Computed values

DFT-PBEsol predicts that AgGaSeTe [#24] (on the lattice of AgAlSeTe) has a theoretical smallest direct gap of 0.237 eV. DFT (r2SCAN) predicts that ZrSiC2 [P3m1] (+1.2% biaxial strain in the (0001) plane) has a theoretical smallest direct gap of 1.221 eV. MS2 gives full-Heusler TaFe2Al (+1.6% biaxial strain in the (110) plane) a theoretical smallest direct gap of 0.813 eV. DD-RSH-CAM predicts that Mg4ZnCdS6 [#12] (at 5 GPa) has a theoretical smallest direct gap of 3.305 eV. GW (G0W0 from HSE06) gives MgGeO3 [R32] (on the lattice of MgSiO3) a theoretical smallest direct gap of 7.585 eV. When unstrained MgGeO3 (Pbca) is measured, the optical gap is 5.68 eV (polycrystal, 295 K, diffuse reflectance). TASK predicts that GaAlB2Sb4 [Cm] has a theoretical smallest direct gap of 0.600 eV. hybrid DFT (HSE06) gives Ba2GaO3Br [#129] (on the lattice of Ba2InO3Br) a theoretical smallest direct gap of 2.946 eV. hybrid DFT (HSE06) predicts that ZnSiN2 [I-42d] (+1% biaxial strain in the (110) plane) has a theoretical smallest direct gap of 4.792 eV, an energy relative to the unstrained cell of 2.854 meV/atom and a mean in-plane stress, positive in tension of 4.416 GPa. hybrid DFT (HSE06) gives Ca4Cd2SbAsBi2 [#8] (on the lattice of Ca4Zn2SbAsBi2) a theoretical smallest direct gap of 0.865 eV. AK13 predicts that Sr3VO4 [P2/c] has a theoretical smallest direct gap of 2.684 eV. SCAN0 predicts that Mg2CdHgS3Se [#6] has a theoretical smallest direct gap of 2.929 eV. AM05 gives ZrTeH2 [#160] (remark: doubtful: the gap is so narrow that the bands may be crossed or inverted) a theoretical smallest direct gap of 0.553 eV. hybrid DFT (HSE06) predicts that HgZn4S5 [#82] (+1.6% biaxial strain in the (001) plane, other dimensions held) has a theoretical smallest direct gap of 2.426 eV. DFT-PBEsol gives ScAlN2 [R3m] (-3% biaxial strain in the (11-20) plane, other dimensions held) a theoretical smallest direct gap of 3.093 eV. HSE06+D3(BJ) predicts that WMoS3Se [P3m1] (+3.6% uniaxial strain along [0001]) has a theoretical smallest direct gap of 1.469 eV. LMBJ gives GeH3Cl (monochlorogermane) [#36] (at 4 GPa) a theoretical smallest direct gap of 6.408 eV.